Computed values

YCu4 (I4/mmm) | r2SCAN-L | computed band gap 0.00 eV
Pt2Au (I4/mmm), (110) surface, 9.9 Å film | LDA (VWN) | density of states within about 0.2 eV of the Fermi level 1.395 states/eV per atom
zirconium(IV) sulfide (R-3m, No. 166), sheet, 2 layers | DFT (LDA) | ionization potential 6.51 eV [observed: ZrS2 (P-3m1): ionisation energy 6.9 eV (single crystal, (001) face, photoemission threshold)]
rubidium tetrabromoaurate(III) (P21/c, No. 14), (001) surface plane, 13.1 Å film | DFT (r2SCAN) | surface energy 0.09 J/m2
La2YSc (R3m, No. 160) | BLYP (remark: doubtful: it includes the strain energy of another functional's geometry) | formation energy 0.08 eV/atom
(110) In2SbSe surface (P4/mmm, No. 123), 11.9 Å film | DFT (PBEsol) | surface energy 0.29 J/m2
HfTiSn (P63/mmc) | TM (remark: doubtful: it includes the strain energy of another functional's geometry) | energy of mixing from Ti2Sn and Hf2Sn in the P63/mmc structure 77.2 meV/atom
Mn2CoAl (F-43m, No. 216), substitutional gold impurity at the aluminum site (Au_Al), 1 in 8 | DFT (r2SCAN) (remark: doubtful) | substitution energy 1.26 eV
Ti2IrCo (R-3m) | DFT (PBEsol) | lattice constant a 4.276 Å | lattice constant c 10.47 Å
(11-20) Pt3CuAl6 surface (P3m1, No. 156), 6.3 Å film | hybrid DFT (HSE06) | work function 4.66 eV
Nb4CrSi3, (101) film, about 9 Å thick, with Ta for the outermost Nb | WC | work function 4.06 eV
copper(II) oxide (P42/mmc, No. 131), substitutional arsenic impurity at the copper site (As_Cu), 1 in 16 | r2SCAN+SOC | density of states within about 0.4 eV of the Fermi level 0.595 states/eV per atom
(010) YWN3 surface (Pmc21, No. 26), 17.7 Å film | HISS | computed smallest direct gap 3.078 eV
GaB3N2P2 (Cm, No. 8), neutral phosphorus vacancy (V_P) (next to 2 B), 32-atom cell | DFT (LDA) | density of states within about 0.4 eV of the Fermi level 0.150 states/eV per atom
(001) FePd3Au surface (C2/c, No. 15), 9.0 Å film | DFT (r2SCAN) | work function 4.93 eV
RuMn3S6 (R-3, No. 148), substitutional nickel impurity at the manganese site (Ni_Mn) (site 1 of 2), 1 in 9 | DFT (r2SCAN) (remark: not the ground state) | density of states within about 0.4 eV of the Fermi level 0.400 states/eV per atom | spin polarisation near the Fermi level 80.44 % | net spin moment of the cell 30 μB | largest spin moment on one atom 3.848 μB